Formula & Space group & System & Method & Result & measured \\
\hline
Lu$_2$O$_4$ & C2/m, No. 12 & - & r²SCAN & self-trapped hole level depth 1.74 eV; hole self-trapping energy 0.62 eV; STH level depth on oxygen 1.74 eV & - \\
RhMgSb & Pnma, No. 62 & (201) facet & r²SCAN+rVV10 & surface formation energy 1.13 J/m^2 & - \\
Sc$_2$SrS$_4$ & Cmcm, No. 63 & - & r²SCAN+rVV10 & total magnetic moment per atom 0.00 μB/atom & - \\
Ni$_{15}$Y$_{15}$PbTlO$_{56}$ & R$\bar{3}$m, No. 166 & - & r²SCAN+U & volume 10.9 Å^3/atom & - \\
YNaSiO$_4$ & Pnma, No. 62 & - & r²SCAN & volume 13.1 Å^3/atom & YNaSiO4 (Pna21): volume = 13.04 Å³/atom (diffraction) \\
Zr$_2$GeO$_6$ & C2/c, No. 15 & (010) facet & r²SCAN & valence band maximum below the vacuum level 7.72 eV & - \\
CsCuSiTe2S & C2221 & - & GGA-PBEsol & shear modulus of elasticity 6 GPa; Young's modulus (Y) 16 GPa & - \\
K3CaHP2O8 & C2/m & (001) surface & r²SCAN & surface formation energy 0.47 J/m^2 & - \\
CdLi$_2$SiTe$_4$ & Pmn2$_1$, No. 31 & (010) facet & r²SCAN+rVV10 & surface formation energy 0.26 J/m^2 & - \\
Y$_3$CaSb$_4$S$_{12}$ & Pm, No. 6 & - & r²SCAN+rVV10 & mass density 4.31 g/cm3; ΔE vs. competing phases 73 meV per atom; cohesive energy 4.41 eV atom⁻¹; DOS(E$_F$) 0.20 per eV per atom & - \\
Al$_2$CdCsAs$_3$ & Ama2, No. 40 & neutral vacancy on the Cd sublattice (VCd) & r²SCAN & total magnetic moment change ΔM upon vacancy formation 0.00 Bohr magnetons & - \\
Y$_8$C$_3$N & R$\bar{3}$m, No. 166 & - & r²SCAN+rVV10 & calculated bandgap 0.00 eV & - \\
ScHf6N8 & Fm-3m & - & r²SCAN & mass density 11.30 g/cm3; ΔE vs. competing phases 28 meV per atom; cohesive energy 7.29 eV atom⁻¹; DOS(E$_F$) 0.12 per eV per atom & - \\
YAu3Zn2 & P-3m1 & (0001) surface & the study of adsorption in HSE06+D4 (starting from r²SCAN's structures) & ΔE_H* (HSE06+D4) 0.01 eV; ΔE$_{ads}$(CO) at the HSE06-D4 level -0.56 eV; hydrogen adsorption energy minus CO adsorption energy from HSE06 with the D4 dispersion correction 0.57 eV & - \\
SnSe$_2$ & P6$_3$mc, No. 186 & - & HSE & calculated bandgap 0.78 eV & SnSe2 (phase not stated): band gap = 1.0 eV (single crystal, indirect, forbidden transitions, optical absorption) \\
Ga2SiO4 & Pna21 & - & r²SCAN & shear modulus of elasticity 25 GPa; Young's modulus (Y) 61 GPa & - \\
Pb$_2$Hf$_3$B$_4$ & P$\bar{6}$m2, No. 187 & - & r²SCAN & volume 15.4 Å^3/atom & - \\
TaZn$_2$K$_3$Te$_6$ & I4/mcm, No. 140 & - & HSE & calculated smallest direct gap 1.50 eV & - \\
HgSe$_3$ & C2, No. 5 & - & r²SCAN+rVV10 & total magnetic moment per atom 0.00 μB/atom & - \\
chalcostibite CuSbS2 & Pnma & - & rev-vdW-DF2 & formation energy per atom -0.22 eV atom⁻¹ & formation enthalpy = -126.9 kJ/mol (powder, 298 K, EMF with a Cu+ solid electrolyte) \\
Ca$_{10}$As$_2$S$_7$ & C2/m, No. 12 & - & r²SCAN & calculated bandgap 0.39 eV & - \\
AlCo$_4$Fe$_6$Mn & Pmm2, No. 25 & (001) facet & r²SCAN & surface formation energy 1.44 J/m^2 & - \\
Mo$_6$BaO$_{12}$ & I4/m, No. 87 & - & HSE & largest atom-resolved magnetic moment 0.71 Bohr magnetons; magnetisation μ$_{0M}$ 0.00 T; magnetic energy difference ΔE = E$_{other}$ − E$_{FM}$ (lowest-energy other order) -7 meV per magnetic atom & - \\
WTiZrHf$_2$C$_5$ & P6$_3$mc, No. 186 & - & r²SCAN & bulk modulus 272 GPa & - \\